DFT results

Calculations on stannite-type GaZn2CuSe4 with r2SCAN+rVV10 yield a volume of 22.0 Å³/atom. Calculations on ZnCo2O4 (Fd-3m) with r2SCAN yield a volume of 9.3 Å³/atom. With HSE06+D3, we obtain for tetragonal GeS2 (P4_2/nmc) a volume of 21.4 Å³/atom. Experiment gives GeS2 (I-42d) a volume of 22.88 Å³/atom (diffraction). Calculations on rhombohedral W2Ti2C3 (R-3m) with r2SCAN yield a volume of 11.0 Å³/atom. With r2SCAN+rVV10, we obtain for pre-perovskite TiPbO3 a volume of 14.4 Å³/atom. When it is measured, the volume is 14.65 Å³/atom (293 K, diffraction). With r2SCAN, we obtain for orthorhombic W2VTi (Immm) a volume of 15.4 Å³/atom. With r2SCAN+rVV10, we obtain for PbBrCl (Pnma) a volume of 27.1 Å³/atom. Calculations on hexagonal V5P3 (P6_3/mcm) with r2SCAN yield a volume of 12.4 Å³/atom. Calculations on NiAs-type SnCu (P6_3/mmc) with r2SCAN yield a volume of 18.6 Å³/atom. In the lab, it shows a volume of 19.33 Å³/atom (diffraction). Calculations on HfOs2 (I41/amd) with r2SCAN+rVV10 yield a volume of 15.9 Å³/atom. With r2SCAN+rVV10, we obtain for cubic ZrLa3O (Pm-3m) a volume of 26.0 Å³/atom. With r2SCAN, we obtain for La2CuAg (Amm2) a volume of 27.0 Å³/atom. Calculations on Y2CoAl8 (P4/mmm) with r2SCAN yield a volume of 17.8 Å³/atom. With r2SCAN, we obtain for orthorhombic Hg4SeS3 (Pmn2_1) a volume of 26.9 Å³/atom. Calculations on orthorhombic PbRhBa (Pnma) with r2SCAN+rVV10 yield a volume of 26.2 Å³/atom. With PBEsol, we obtain for D0a Ni3Mo a volume of 11.4 Å³/atom. Experiment gives it a volume of 11.90 Å³/atom (diffraction). Calculations on orthorhombic In2MnF6 (Pnma) with r2SCAN+U yield a volume of 16.6 Å³/atom. Calculations on monoclinic MoCa2O5 (C2) with r2SCANh yield a volume of 15.0 Å³/atom. Calculations on Pb7GeO16 (Immm) with r2SCAN yield a volume of 13.5 Å³/atom. Calculations on tetragonal Zn2SiSe4 (I-4) with r2SCAN yield a volume of 23.3 Å³/atom. Calculations on scheelite-type MoEuO4 with r2SCAN+U+rVV10 yield a volume of 13.4 Å³/atom. With r2SCAN+D4, we obtain for Sc4SbTe3 (I4/mmm) a volume of 25.2 Å³/atom. With r2SCAN, we obtain for orthorhombic CrMgB4 (Pbam) a volume of 9.0 Å³/atom. With PBEsol, we obtain for SrAlO(BO3) (Ccc2) a volume of 14.2 Å³/atom.